Q: What does GGA-PBEsol give for the (001) surface of NiBiSe (nickel bismuth selenide) (space group P2_13) (film thickness 12.3 Å)?
A: The calculated band gap is 0.0 eV.

Q: What does HSE give for intermetallic Mg4Bi3 (space group I-43d)?
A: The density of states within about 0.4 eV of the Fermi level is 0.464 states/eV per atom.

Task: estimate the r²SCAN result for Ni substituting for Ru in RuPd7 (space group Fm-3m) (1 in 4).
Answer: density of states within about 0.4 eV of the Fermi level 1.592 states/eV per atom

Q: What does TM give for the point defect Pd_Al in D0c Pt3Al (1 of 8 replaced) (remark: doubtful: it includes the strain energy of another functional's geometry)?
A: The substitution energy is 3.1 eV.

Task: estimate the GGA-PBEsol result for a neutral Cs vacancy in CsMnBr3 (space group P63/mmc) (30-atom cell) (remark: not the ground state).
Answer: net spin moment of the cell 29 μB and largest spin moment on one atom 4.329 μB

Q: What does BEEF-vdW give for NbWMo2Te8 (space group P-6m2)?
A: The density of states within about 0.4 eV of the Fermi level is 0.360 states/eV per atom.

Q: What does HSEsol give for intermetallic NiAg2Cu4 (11-20) (space group R3m) (film thickness 4.0 Å)?
A: The net moment is 0.1 μB per atom.

Q: What does HSE give for intermetallic CaFeSn3 (space group I4mm)?
A: The net moment is 0.4 μB per atom.

Q: What does AM05 give for the point defect Li_i^× in LaOH (space group F-43m) (24-atom cell, chemical potentials of the pure elements) (remark: doubtful: it includes the strain energy of another functional's geometry)?
A: The defect formation energy is 1.4 eV.

Q: What does MACE-MPA-0 (machine-learned potential) give for the point defect O_i^× in intermetallic Ba2Au3 (space group R-3m) (35-atom supercell, Au-rich conditions)?
A: The defect formation energy is -3.5 eV.

Q: What does GGA-PBEsol give for LuScCu2O2SeS (space group Imm2)?
A: The hole mass (harmonic mean over directions) is 0.584 m_e.

Q: What does optPBE-vdW give for the (110) surface of Cs2KIrF6 (space group Fm-3m) (6.4 Å film)?
A: The electron affinity is 2.4 eV.

Task: estimate the GGA-PBEsol result for the (10-10) surface of AgAl5 (space group P-3m1) (7.4 Å film) (remark: doubtful).
Answer: density of states within about 0.2 eV of the Fermi level 0.379 states/eV per atom

Task: estimate the HSE result for the point defect Fe_Co in intermetallic YTi2Co2 (space group I4/mmm) (1 of 10 replaced).
Answer: substitution energy 1.3 eV

Q: What does r²SCAN+rVV10 give for MgAu2F8 (space group C2/m)?
A: The volume is 13 Å³ per atom.
Measurements on MgAu2F8 (P21/c) find a volume of 14.02 Å³/atom (diffraction).

Task: estimate the PET-OMat-S (machine-learned potential) result for CaAuInGa (space group C2/m) (remark: without LO-TO splitting).
Answer: top optical phonon 184 cm⁻¹